1. cubic Li1 Pd1 Ti2 (Fm$\bar{3}$m, cubic): PBE largest atomic moment 0.57 μB, magnetisation 0.32 T, size of the spin polarisation at Fermi level 33 %, lead of parallel spins over the best other order 0.0 meV per magnetic atom
2. CuSi2P3 (Cmc21): r2SCAN magnetic moment 0.00 μB per atom
3. orthorhombic Br1 Cl4 Ta1 (Pmmn, orthorhombic): r2SCAN+rVV10 magnetic moment 0.00 μB per atom
4. orthorhombic Be1 F5 Fe1 (Cmc2$_1$, orthorhombic), double counting: following, kelvin: 600: PBEsol+DMFT at 600 K, paramagnetic paramagnet's gap by DMFT 5.5 eV, paramagnet's largest lasting local moment along one axis by DMFT 4.8 μB, largest instantaneous local moment along one axis by DMFT 4.83 μB
5. monoclinic Co1 La1 O3 (C2/c, monoclinic): r2SCAN+U formation energy -2.55 eV per atom; vs measured: Co1 La1 O3 (R-3c): formation enthalpy -2.554 eV/atom (powder, 298.15 K, acid solution calorimetry)
6. fcc Pr: r2SCAN density 6.40 g/cm³, energy above competing phases 12 meV/atom, states at Fermi level 1.48 per eV per atom; vs measured: density 6.805 g/cm³ (β (fcc), X-ray diffraction)
7. monoclinic Hf1 O4 Th1 (C2/c, monoclinic): HSE06 theoretical band gap 6.45 eV
8. monoclinic F6 Mo1 Tl1 (C2/m, monoclinic): r2SCAN+U formation energy -2.55 eV per atom
9. hexagonal Cs1 Li1 O4 W1 (P6$_3$, hexagonal): PBE formation energy -2.28 eV per atom
10. beta-GaS (P6$_3$/mmc, hexagonal): PBE theoretical least direct gap 2.06 eV; vs measured: smallest direct gap 3.05 eV (hexagonal)
11. orthorhombic As1 Na1 (P2$_1$2$_1$2$_1$, orthorhombic): r2SCAN+rVV10 formation energy -0.50 eV per atom; vs measured: formation enthalpy -96.2 kJ/mol (single crystal, 298.15 K)
12. triclinic B2 Li5 N4 Na1 (P$\bar{1}$, triclinic): derived from the RPA on formation and cohesion (on PBEsol's orbitals) formation energy per N atom by the RPA -2.50 eV